At the DFT-HSE06 level, Sr incorporated on the Y sublattice in Y2ZrRh3 (P-3m1) (1/12 substitution) shows a density of states N(E) averaged over approximately EF ± 0.4 eV of 0.464 states/eV per atom.

According to DFT-r2SCAN, TaAs (P63/mmc) has a formation energy per atom of -0.53 eV/atom.

At the DFT-r2SCAN level, the (100) surface of PbCdSnTe3 (Imm2) (8.8 Å film) shows a specific surface energy of 0.27 J/m2.

At the DFT-r2SCAN level, As incorporated on the Se sublattice (site 3 of 3) in ordered CsLaS0.5Se1.5 (P3m1) (1/12 substitution) shows a cell length a of 4.438 angstrom, a c-axis lattice parameter of 16.67 angstrom, an average bond length at the dopant site (3 nearest neighbors) of 3.071 angstrom and a change in cell volume per atom of 0.230 %.

At the DFT-PBEsol level, a Ga2AlAs3(010) slab (Cc) (6.9 Å thick layer) shows a specific surface energy of 0.61 J/m2.

According to DFT-r2SCAN, N substituting for C in Ti4ZnGeC2 (P-6m2) (1 in 8) has a cell length a of 3.061 angstrom, a c-axis lattice parameter of 13.22 angstrom, an average bond length at the dopant site (6 nearest neighbors) of 2.095 angstrom and a change in cell volume per atom of -0.663 %.

At the r2SCAN+SOC level, a neutral N interstitial in CaCu4In (F-43m) (24-atom cell) shows a density of states N(E) averaged over approximately EF ± 0.4 eV of 0.375 states/eV per atom.

According to DFT (LDA), a (001) film of ScPdGa (thickness ≈ 8 Å) has a density of states N(E) averaged over approximately EF ± 0.2 eV of 0.786 states/eV per atom.

According to DFT (LDA), a sheet of 2H-CdI2 (P-3m1) (2L) has a calculated smallest valence-to-conduction band gap at the same k-point of 2.381 eV. As measured, CdI2 (P63mc) has a smallest direct gap of 3.8 eV (at an unstated temperature, by optical reflectivity, on a single crystal).

At the r2SCAN+rVV10 level, K2GeF6 (Fm-3m) shows a calculated energy gap of 7.40 eV.

At the DFT (LDA) level, a VRh3(0001) slab (P63/mmc) (8.5 Å thick layer) shows a density of states N(E) averaged over approximately EF ± 0.2 eV of 1.203 states/eV per atom.

At the DFT-r2SCAN level, ordered Sn0.25Si0.75 (Cm) shows an atomic volume of 25.4 Å³ per atom.

According to DFT-HSE06, SrPtAs (P-6m2) (remark: doubtful: it includes the strain energy of another functional's geometry) has a formation energy per atom of -1.14 eV/atom.

According to DFT-HSE06, a Cs2BiF6(10-10) slab (P-3m1) (11.2 Å thick layer) has a calculated energy gap of 0.00 eV.

According to HSEsol, Pt2Pd8Bi (C2/m) has a density of states N(E) averaged over approximately EF ± 0.4 eV of 0.824 states/eV per atom.

At the v2-sregTM level, Bi incorporated on the Sb sublattice in La3CSb (P63/mmc) (1/6 substitution) shows a density of states N(E) averaged over approximately EF ± 0.4 eV of 0.819 states/eV per atom.

According to DFT-r2SCAN, BaNiSnGe2 (I4mm) has a cell length a of 4.622 angstrom and a c-axis lattice parameter of 10.35 angstrom.

At the DFT-PBEsol level, a NbMo2(10-10) slab (P-3m1) (11.6 Å thick layer) shows a specific surface energy of 3.17 J/m2.

At the r2SCAN+D3(BJ) level, a sheet of ReSeTe (P-1) (2L) shows a cleavage energy of 0.42 J/m2.

According to WC, a hexagonal YH3O3(10-10) slab (10.8 Å thick layer) has a calculated energy gap of 3.85 eV.

According to DFT-PBEsol, a Sc2Rh4Pt2B(101) slab (I4/mmm) (18.4 Å thick layer) has a density of states N(E) averaged over approximately EF ± 0.2 eV of 0.877 states/eV per atom.

At the DFT-r2SCAN level, Zr3SiN (Cmcm) shows a cell length a of 3.467 angstrom, a lattice constant b of 11.13 angstrom and a c-axis lattice parameter of 8.605 angstrom.

At the DFT (LDA) level, As incorporated on the O sublattice (next to 1 Cu) in a sheet of Sn3CuO4 (25% As-doped) shows a density of states N(E) averaged over approximately EF ± 0.4 eV of 0.275 states/eV per atom.

At the r2SCAN+SOC level, Ga incorporated on the In sublattice (site 2 of 5) in In5AlPSb5 (P1) (1/20 substitution) (remark: doubtful: it includes the strain energy of another functional's geometry) shows a ΔE_sub of 0.26 eV.

At the PET-OMAD-S (machine-learned potential) level, B5N4P (I-4m2) shows a formation energy per atom of -0.91 eV/atom.

According to DFT-r2SCAN, a V2WB6(10-10) slab (P6/mmm) (13.6 Å thick layer) has a vacuum work function of 5.31 eV.

At the DFT-PBEsol level, a neutral Nb antisite on the Ta site in TiTaNbIr (F-43m) (32-atom cell, chemical potentials of the pure elements) shows a defect formation enthalpy ΔHf of 0.10 eV.

According to PBEsol+DMFT, a TiCuSb(001) slab (I4/mmm) (20.1 Å thick layer) has a largest lasting magnetic moment of any d shell in the paramagnetic regime of 0.436 Bohr magnetons, a largest instantaneous d-shell moment m_inst of 1.715 Bohr magnetons and a QP mass enhancement of 1.298.

At the DFT-PBEsol level, khatyrkite (Al2Cu) shows a density of states N(E) averaged over approximately EF ± 0.4 eV of 0.341 states/eV per atom.

At the DFT-r2SCAN level, a neutral As-site vacancy (site 2 of 4) in In6PAs4Sb (P3m1) (36-atom supercell) shows an average outward breathing displacement of the defect's nearest neighbours of -0.328 angstrom and a max. displacement of host atoms of 0.354 angstrom.

At the DFT-PBEsol level, MnMoPtNi (Pmmm) (remark: doubtful) shows an atomic volume of 12.9 Å³ per atom.

At the HSE06+D3(BJ) level, a sheet of Sb2SSeI2 (Pm) (2L) (remark: doubtful) shows an ionization potential of 6.02 eV.